Calculated properties

r2SCAN run on orthorhombic Y2Ti3O9 (space group Pnma) finished: bulk modulus K = 184 GPa
r2SCAN+rVV10 run on monoclinic BaSe2 (barium diselenide) (space group C2/c) finished: magnetic moment per atom = 0.00 μB per atom
r2SCAN run on rhombohedral CsIO3 (cesium iodate) (space group R3m) finished: calculated minimum direct band gap = 3.51 eV; vs experiment: band gap = 4.2 eV (powder)
r2SCAN run on Bi2NiO6 (space group P42/mnm), (210) surface finished: surface energy γ = 0.87 J/m2